ScHBr$_2$ in P6$_3$/mmc | G0W0 with the Bethe-Salpeter equation (from r2SCAN) | lowest direct exciton energy (G0W0+BSE) 4.03 eV | calculated electron–hole binding energy counted in the optical gap E$_{opt}$ 0.49 eV
Ga$_3$Zr in P6$_3$/mmc | DFT (r2SCAN) | volume per atom 17 Å³ per atom; vs experiment: Ga3Zr (I4/mmm): volume 17.21 Å³/atom (diffraction)
Zr3VAs5 in P63/mcm | DFT (r2SCAN) | heat of formation -0.8 eV per atom
MgPd2 in Immm | DFT (r2SCAN) | total magnetic moment per atom 0.0 Bohr magnetons per atom